- SnSi3 (P2/m): DFT-PBEsol theoretical energy separation between the highest filled and lowest empty states 0.081 eV
- Si5Ge3Sn2 (#160): optB88-vdW average DOS within approximately ±0.4 eV of the Fermi level 0.050 states/eV per atom
- Li3Cd (#225): DFT (LDA) average volume per atom 16.2 Å^3/atom
- magnesium metavanadate (MgV2O6) (#12), (110) slab, 6.5 Å thick film: DFT (LDA) electron affinity χ 5.21 eV
- Sn2Si6C7Ge (#156), neutral point defect Va(Si) (site 1 of 6), 48-atom simulation cell: DFT-PBEsol average DOS within approximately ±0.4 eV of the Fermi level 0.191 states/eV per atom
- GST124 (GeSb2Te4) (#166), (10-11) slab, 7.3 Å thick film: PET-MAD-S 1.6 (machine-learned potential) E_surf 0.21 J m⁻²
- AuIn2 (#129): DFT (LDA) (remark: doubtful) average DOS within approximately ±0.4 eV of the Fermi level 0.370 states/eV per atom
- Fe2CoNi(110) (#47), 8.1 Å thick film: DFT (LDA) WF 4.98 eV
- aluminum arsenide (AlAs), (001) surface slab, ~8 Å thick: DFT (LDA) average DOS within approximately ±0.2 eV of the Fermi level 0.572 states/eV per atom
- beta-quartz GeO2 (P6222): MS2 (remark: doubtful: it includes the strain energy of another functional's geometry) formation energy from the elements -1.52 eV atom⁻¹; vs experimental value: GeO2 (phase not stated): formation enthalpy -580 kJ/mol (298 K)
- SrPbTi2O6 (#25), point defect N(O) (site 2 of 4), 8.33% N doping: LDA+U net magnetic moment of the simulation cell (spin only) 1 μ_B, maximum spin magnetic moment on a single atom 0.533 μ_B
- HfZrS3Se (#8), nanosheet, 2 ML: PET-OMat-S+D3(BJ) (machine-learned potential) cleavage energy 0.43 J m⁻²
- Ti3Zn3N (#227), point defect O(N), 1 in every 4 substituted: DFT-PBEsol substitution energy E_sub -1.55 eV
- IrPd2NiSi2 (#156): DFT-PBE (remark: doubtful: it includes the strain energy of another functional's geometry) formation energy from the elements -0.47 eV atom⁻¹
- LiBGeO4 (#82), (001) biaxial strain, ε∥ = -1.2%: DFT-PBEsol cell parameter a 4.456 Å, length of lattice vector c 6.984 Å; vs experimental value: unstrained LiBGeO4 (I-4): a = 4.508 Å (powder XRD)
- CdBe3SSe3 (#160), neutral point defect Va(Cd), 32-atom simulation cell: WC (remark: doubtful: the moment doesn't fit the electron count, so bands are partly filled on this k-mesh) net magnetic moment of the simulation cell (spin only) 0.922 μ_B, maximum spin magnetic moment on a single atom 0.110 μ_B
- WSSe (#164), nanosheet, 2 ML: PBE+D3(BJ) electron affinity χ 3.40 eV
- Sn2SeSO8, nanosheet: DFT-PBE (remark: doubtful) valence band maximum below the vacuum level 7.57 eV
- AgMg3 (P63/mmc), (0001) surface, 7.3 Å film: SevenNet-l3i5 (machine-learned potential) E_surf 0.51 J m⁻²
- MgZnCdHgSe4 (#6): MACE-MPA-0 (machine-learned potential) average volume per atom 27.9 Å^3/atom
- FeB-type TiSi (Pnma), Ge substituting for Si, 12.5% Ge: DFT-PBE average DOS within approximately ±0.4 eV of the Fermi level 0.406 states/eV per atom
- MoSeTe (P-3m1), sheet, 2 layers: HSE06@PBE electron affinity χ 4.06 eV
- WTi3N4 (#164), neutral point defect Va(Ti) (site 2 of 2), 32-atom supercell, elemental reference states: PET-OMat-S (machine-learned potential) formation energy E_f 2.79 eV
- Al4AsSb3 (Cm), (010) surface, 4.3 Å film: DFT-PBEsol mean nearest-neighbour distance 2.522 Å, slab thickness between the outermost nuclei 2.872 Å, minimum distance between any two atoms 2.403 Å